{"compound": "Mg2ScPd3", "space_group": "P4/mmm, No. 123", "method": "r²SCAN", "lattice parameter a [Å]": 3.252, "c-axis lattice parameter [Å]": 9.366, "ρ_calc [g/cm^3]": 6.919, "average nearest-neighbor distance [Å]": 2.772}
{"compound": "CsLi2SeCl", "space_group": "I4mm, No. 107", "method": "HSE06", "lattice parameter a [Å]": 4.322, "c-axis lattice parameter [Å]": 13.96, "ρ_calc [g/cm^3]": 3.327, "average nearest-neighbor distance [Å]": 2.736}
{"compound": "L12 Ni3Ge", "space_group": "Pm-3m, No. 221", "lab value": "a = 3.567 Å (Cu3Au type)", "method": "r²SCAN", "lattice parameter a [Å]": 3.533, "ρ_calc [g/cm^3]": 9.368, "average nearest-neighbor distance [Å]": 2.498, "average distance from Ge to its 12 nearest neighbors [Å]": 2.498}
{"compound": "AlZn3", "space_group": "R-3m, No. 166", "system": "+3% biaxial strain in the (0001) plane", "method": "r²SCAN", "lattice parameter a [Å]": 5.751, "c-axis lattice parameter [Å]": 6.356, "ρ_calc [g/cm^3]": 6.105, "average nearest-neighbor distance [Å]": 2.692, "distance from zinc to the closest atom in its first coordination shell [Å]": 2.692, "longest Zn bond length in the first coordination shell [Å]": 2.876}
{"compound": "InSn", "space_group": "Pmmn", "method": "PBEsol", "remark": "doubtful", "lattice parameter a [Å]": 3.246, "b lattice parameter [Å]": 5.521, "c-axis lattice parameter [Å]": 5.779, "average nearest-neighbor distance [Å]": 3.246}
{"compound": "ε-indium(II) selenide", "lab value": "a = 4.005, c = 16.64 Å (X-ray diffraction); InSe (phase not stated): density 5.55 g/cm³", "method": "r²SCAN+D3(BJ)", "lattice parameter a [Å]": 4.023, "c-axis lattice parameter [Å]": 16.88, "ρ_calc [g/cm^3]": 5.441, "average nearest-neighbor distance [Å]": 2.645, "distance from indium to the closest atom in its first coordination shell [Å]": 2.644, "longest In bond length in the first coordination shell [Å]": 2.786}
{"compound": "Al3As2Sb", "space_group": "Imm2, No. 44", "system": "+4.5% biaxial strain in the (010) plane", "method": "r²SCAN", "lattice parameter a [Å]": 4.319, "b lattice parameter [Å]": 12.14, "c-axis lattice parameter [Å]": 6.102, "ρ_calc [g/cm^3]": 3.660, "average nearest-neighbor distance [Å]": 2.527, "distance from antimony to the closest atom in its first coordination shell [Å]": 2.691}
{"compound": "barium carbonate", "space_group": "C2/m, No. 12", "lab value": "BaCO3 (witherite, Pnma): density 4.2865 g/cm³", "method": "HSE06", "lattice parameter a [Å]": 7.421, "b lattice parameter [Å]": 5.295, "c-axis lattice parameter [Å]": 8.836, "ρ_calc [g/cm^3]": 4.142, "average nearest-neighbor distance [Å]": 1.562, "β (conventional cell) [°]": 114.3}
{"compound": "Al6As5Sb", "space_group": "C222, No. 21", "system": "at 1 GPa", "method": "r²SCAN", "lattice parameter a [Å]": 5.738, "b lattice parameter [Å]": 17.19, "c-axis lattice parameter [Å]": 5.737, "ρ_calc [g/cm^3]": 3.864, "average nearest-neighbor distance [Å]": 2.468, "distance from arsenic to the closest atom in its first coordination shell [Å]": 2.452}
{"compound": "Li2S", "space_group": "Pnma", "system": "-1.5% biaxial strain in the (100) plane", "lab value": "unstrained Li2S (fluorite, Fm-3m): density 1.63 g/cm³ (X-ray)", "method": "r²SCAN", "lattice parameter a [Å]": 6.325, "b lattice parameter [Å]": 3.745, "ρ_calc [g/cm^3]": 1.810, "average nearest-neighbor distance [Å]": 2.402, "distance from sulfur to the closest atom in its first coordination shell [Å]": 2.371, "longest S bond length in the first coordination shell [Å]": 2.812}
{"compound": "chalcopyrite silver aluminum disulfide", "system": "-1.2% biaxial strain in the (001) plane", "lab value": "unstrained AgAlS2 (chalcopyrite, I-42d): a = 5.707, c = 10.28 Å (298 K), density 3.94 g/cm³", "method": "r²SCAN", "lattice parameter a [Å]": 5.654, "c-axis lattice parameter [Å]": 10.52, "ρ_calc [g/cm^3]": 3.929, "average nearest-neighbor distance [Å]": 2.327, "distance from silver to the closest atom in its first coordination shell [Å]": 2.549, "longest Ag bond length in the first coordination shell [Å]": 2.549}
{"compound": "Th4N4BrCl3", "space_group": "I4mm, No. 107", "method": "r²SCAN", "lattice parameter a [Å]": 5.787, "c-axis lattice parameter [Å]": 14.35, "ρ_calc [g/cm^3]": 8.086, "average nearest-neighbor distance [Å]": 2.655}
{"compound": "Sr2Cu2SSeF2", "space_group": "P4mm, No. 99", "method": "r²SCAN", "lattice parameter a [Å]": 3.991, "c-axis lattice parameter [Å]": 8.773, "ρ_calc [g/cm^3]": 5.365, "average nearest-neighbor distance [Å]": 2.444}
{"compound": "BaAl2Se2Te2", "space_group": "Cccm, No. 66", "method": "r²SCAN", "lattice parameter a [Å]": 6.520, "b lattice parameter [Å]": 11.89, "c-axis lattice parameter [Å]": 11.93, "ρ_calc [g/cm^3]": 4.341, "average nearest-neighbor distance [Å]": 2.625, "distance from barium to the closest atom in its first coordination shell [Å]": 3.530}
{"compound": "ZrRhPdCu", "space_group": "Pmmm, No. 47", "method": "PBEsol", "lattice parameter a [Å]": 3.662, "b lattice parameter [Å]": 3.906, "c-axis lattice parameter [Å]": 4.131, "ρ_calc [g/cm^3]": 10.23, "average nearest-neighbor distance [Å]": 2.677}
{"compound": "BaCaSe2", "space_group": "P63/mmc, No. 194", "method": "HSE06", "lattice parameter a [Å]": 4.384, "c-axis lattice parameter [Å]": 14.83, "ρ_calc [g/cm^3]": 4.513, "average nearest-neighbor distance [Å]": 3.082}
{"compound": "monoclinic zirconium oxide", "space_group": "P21/c, No. 14", "system": "at 15 GPa", "lab value": "ZrO2 (P21/c): a = 5.151, b = 5.212, c = 5.317 Å (high-resolution neutron powder diffraction, on the paper's own axes); ZrO2 (monoclinic, P21/c) at ambient pressure: density 5.7 g/cm³", "method": "r²SCAN", "lattice parameter a [Å]": 4.966, "b lattice parameter [Å]": 5.219, "c-axis lattice parameter [Å]": 5.003, "ρ_calc [g/cm^3]": 6.353, "average nearest-neighbor distance [Å]": 2.039, "distance from oxygen to the closest atom in its first coordination shell [Å]": 2.010}
{"compound": "Ta2NbSi", "space_group": "Ama2, No. 40", "method": "r²SCAN", "lattice parameter a [Å]": 5.141, "b lattice parameter [Å]": 7.181, "c-axis lattice parameter [Å]": 7.182, "ρ_calc [g/cm^3]": 12.10, "average nearest-neighbor distance [Å]": 2.607, "distance from niobium to the closest atom in its first coordination shell [Å]": 2.507}
{"compound": "Al3NPAs", "space_group": "P3m1, No. 156", "method": "r²SCAN", "lattice parameter a [Å]": 3.663, "c-axis lattice parameter [Å]": 18.18, "ρ_calc [g/cm^3]": 3.158, "average nearest-neighbor distance [Å]": 2.153, "distance from nitrogen to the closest atom in its first coordination shell [Å]": 1.887, "longest N bond length in the first coordination shell [Å]": 1.888}
{"compound": "BaLaS2F", "space_group": "P4/nmm, No. 129", "method": "HSE06", "lattice parameter a [Å]": 4.216, "c-axis lattice parameter [Å]": 14.69, "ρ_calc [g/cm^3]": 4.571, "average nearest-neighbor distance [Å]": 2.691}
{"compound": "gallium(III) arsenide", "space_group": "Cmc21, No. 36", "lab value": "GaAs (zincblende, F-43m): density 5.32 g/cm³ (300 K)", "method": "r²SCAN", "lattice parameter a [Å]": 3.996, "b lattice parameter [Å]": 6.917, "c-axis lattice parameter [Å]": 6.588, "ρ_calc [g/cm^3]": 5.276, "average nearest-neighbor distance [Å]": 2.451, "average distance from As to its 4 nearest neighbors [Å]": 2.454}
{"compound": "BeZnI3Br", "space_group": "P1", "method": "rVV10", "lattice parameter a [Å]": 5.873, "b lattice parameter [Å]": 6.314, "c-axis lattice parameter [Å]": 6.972, "ρ_calc [g/cm^3]": 4.322, "average nearest-neighbor distance [Å]": 2.387}
{"compound": "InB3N4", "space_group": "Cm, No. 8", "method": "r²SCAN", "lattice parameter a [Å]": 9.467, "b lattice parameter [Å]": 2.651, "c-axis lattice parameter [Å]": 5.708, "ρ_calc [g/cm^3]": 4.870, "average nearest-neighbor distance [Å]": 1.566, "β (conventional cell) [°]": 104.6}
{"compound": "PbCO2Cl", "space_group": "C2/m, No. 12", "lab value": "a = 5.941, b = 5.871, c = 9.421 Å (powder X-ray diffraction, on the paper's own axes)", "method": "r²SCAN", "lattice parameter a [Å]": 5.933, "b lattice parameter [Å]": 5.901, "c-axis lattice parameter [Å]": 9.471, "ρ_calc [g/cm^3]": 5.770, "average nearest-neighbor distance [Å]": 1.858, "β (conventional cell) [°]": 95.62}